DFT results

r²SCAN gives Sc$_{4}$W$_{2}$Ge$_{3}$C$_{3}$ (C2/c) an average volume per atom of 14.9 Å^3/atom. r²SCAN predicts that Sc$_{2}$Zr$_{2}$CBi$_{2}$ (I4/mmm) has an average volume per atom of 22.2 Å^3/atom. r2SCAN+U gives Sr2Co(OH)6 (P21/c) an average volume per atom of 9.5 Å^3/atom. In experiments on Sr2Co(OH)6 (P21/c), the volume is 9.54 Å³/atom (298 K, diffraction). r2SCAN+rVV10 predicts that C$_{12}$H$_{20}$AuF$_{6}$N$_{4}$Sb (P$\bar{1}$) has an average volume per atom of 9.5 Å^3/atom. In the lab, it shows a volume of 10.53 Å³/atom (200 K, diffraction). r²SCAN predicts that ScTi$_{3}$Ni$_{4}$ (R$\bar{3}$m) has an average volume per atom of 14.1 Å^3/atom. r²SCAN predicts that Fe$_{2}$Pt$_{3}$Ag (P4/mmm) has an average volume per atom of 14.7 Å^3/atom. r2SCAN+rVV10 predicts that LiPu2Cl6 (P21/c) has an average volume per atom of 22.9 Å^3/atom. r²SCAN predicts that Co₉Si₂Tb (I4₁/amd, no. 141) has an average volume per atom of 12.2 Å^3/atom.